{"compound": "A15 Ta3Sb", "experiment": "volume 18.24 Å³/atom (diffraction)", "method": "DFT (PBEsol)", "volume [Å³/atom]": 18.0}
{"compound": "tetragonal BaTiO3", "space_group": "P4mm", "experiment": "electronic permittivity 5.76 (approximate, square of visible refractive index 2.4), refractive index 2.4 (perovskite)", "method": "DFT (PBEsol)", "mean electronic relative permittivity": 6.206, "long-wavelength refractive index (mean over directions)": 2.491}
{"compound": "ordered Ga0.75Al0.25N", "space_group": "P-43m", "system": "silicon at the aluminum position (Si_{Al}), sublattice concentration 1/4", "method": "PET-OMat-S (machine-learned potential)", "substitution energy [eV]": 0.80}
{"compound": "AuCu3-type YSn3", "space_group": "Pm-3m", "system": "(111) surface, 10.7 Å film", "method": "r2SCAN meta-GGA", "work function [eV]": 3.89}
{"compound": "AlCo", "space_group": "P4/mmm", "experiment": "AlCo (B2, Pm-3m): Young's modulus 294 GPa", "method": "r2SCAN meta-GGA", "density of states within about 0.4 eV of the Fermi level [states/eV per atom]": 0.370, "shear modulus (Hill average) [GPa]": 134.1, "Young's modulus (Hill average) [GPa]": 328.6, "Poisson's ratio (Hill average)": 0.226, "longitudinal speed of sound in a polycrystal [km/s]": 7.716, "transverse speed of sound in a polycrystal [km/s]": 4.594}
{"compound": "MnBiSbTe4", "system": "tin at the antimony position (Sn_{Sb}) in a sheet, sublattice concentration 1/4", "method": "DFT (PBEsol)", "remark": "doubtful", "work function [eV]": 4.51}
{"compound": "ordered Na0.5Li0.5AlO2", "space_group": "C222_1", "method": "DFT (PBE)", "formation energy [eV/atom]": -2.62}
{"compound": "K2LiAs", "space_group": "Cmcm", "method": "GW (G0W0 from PBEsol)", "computed band gap [eV]": 1.14}
{"compound": "SnGeSeTe", "space_group": "R3m", "system": "(11-20) surface, 6.3 Å film", "method": "DFT (PBEsol)", "surface energy [J/m2]": 0.44}
{"compound": "SiSn", "space_group": "R-3m", "method": "WC", "remark": "doubtful", "density of states within about 0.4 eV of the Fermi level [states/eV per atom]": 0.250}
{"compound": "MgCd2Se3 (10-10) surface", "space_group": "P6_3mc", "system": "thickness t = 3.8 Å", "method": "DFT (PBE)", "ionization energy [eV]": 5.73}
{"compound": "ordered In0.8Ga0.2As0.4Sb0.6 (010) surface", "space_group": "Cm", "system": "thickness t = 6.7 Å", "method": "DFT (PBEsol)", "electron affinity [eV]": 4.55}
{"compound": "HfSn2GeO8", "space_group": "Immm", "system": "indium at the tin position (In_{Sn}), sublattice concentration 1/4", "method": "r2SCAN meta-GGA", "substitution energy [eV]": 2.34}
{"compound": "NbO2", "space_group": "C2/m", "system": "(100) surface, 6.2 Å film", "method": "DFT-LDA", "work function [eV]": 3.11}
{"compound": "ordered Hf0.5Ti1.5SO3", "space_group": "C2/m", "method": "DFT (PBE)", "volume [Å³/atom]": 13.0}
{"compound": "skippenite (Bi2Se2Te)", "space_group": "R-3m", "system": "Sb substituting for Te, 1 in 7", "method": "PBE+D3(BJ)", "substitution energy [eV]": 1.26}
{"compound": "Zn3SeTe2", "space_group": "P3m1", "system": "(11-20) surface, 8.5 Å film", "method": "RPBE+D3", "computed band gap [eV]": 1.84}
{"compound": "InTe (100) surface", "space_group": "C2/m", "system": "thickness t = 11.5 Å", "method": "HSEsol", "work function [eV]": 4.50}
{"compound": "ZrGe2Si3O12", "space_group": "P1", "method": "MACE-MPA-0+D3(BJ) (machine-learned potential)", "elastic Debye temperature [K]": 360.8}
{"compound": "NbMoSe4", "space_group": "P-6m2", "system": "neutral antisite molybdenum on the selenium sublattice (Mo_{Se}) (next to 3 Mo), supercell size: 24 atoms, reference: pure elements", "method": "MACE-MPA-0 (machine-learned potential)", "remark": "doubtful: it includes the strain energy of another functional's geometry", "formation energy [eV]": 3.53}
{"compound": "TiMoAl6", "space_group": "P-1", "method": "DFT (PBE)", "volume [Å³/atom]": 15.5}
{"compound": "LuYO3", "space_group": "P3m1", "system": "(11-20) surface, 3.6 Å film", "method": "DFT (PBEsol)", "surface energy [J/m2]": 1.35}
{"compound": "Al3P2As (010) surface", "space_group": "Imm2", "system": "thickness t = 11.8 Å", "method": "r2SCAN meta-GGA", "ionization energy [eV]": 5.74}
{"compound": "NaCrN2", "space_group": "I-42d", "method": "DFT (PBE)", "lattice constant a [Å]": 5.119, "lattice constant c [Å]": 8.258}
{"compound": "Sb2Te3", "space_group": "R-3m", "system": "sheet, 2 layers", "method": "DFT-LDA", "ionization energy [eV]": 4.91}
{"compound": "CaBe2CS (11-20) surface", "space_group": "P3m1", "system": "thickness t = 5.1 Å", "method": "DFT (PBEsol)", "computed smallest direct gap [eV]": 1.345}
{"compound": "4H-SiC", "space_group": "P63mc", "system": "(10-10) surface, 10.7 Å film, hydrogen-capped", "method": "r2SCAN meta-GGA", "ionization energy [eV]": 5.17}
{"compound": "HfZrO4", "space_group": "Pc", "system": "neutral Hf-on-Zr antisite, 24-atom cell", "method": "HSE06 hybrid DFT", "computed widest gap near the Fermi level [eV]": 5.649, "computed gap between filled and empty levels [eV]": 5.649}
{"compound": "ordered SnGe0.5Si1.5N4", "space_group": "Pm", "method": "DFT (PBEsol)", "mean electron effective mass [m_e]": 0.32}
{"compound": "TiSnS2Se2", "space_group": "Cm", "method": "r2SCAN+D3(BJ)", "density of states within about 0.2 eV of the Fermi level [states/eV per atom]": 0.193}
{"compound": "YScSi3N4O3", "space_group": "Cmm2", "method": "DFT-LDA", "hole mass (harmonic mean over directions) [m_e]": 1.443}
{"compound": "Ta2Nb2C3", "space_group": "R3m", "system": "neutral Ta vacancy (3-fold site), 28-atom cell, from the pure elements", "method": "BLYP", "remark": "doubtful: it includes the strain energy of another functional's geometry", "formation energy [eV]": 3.25}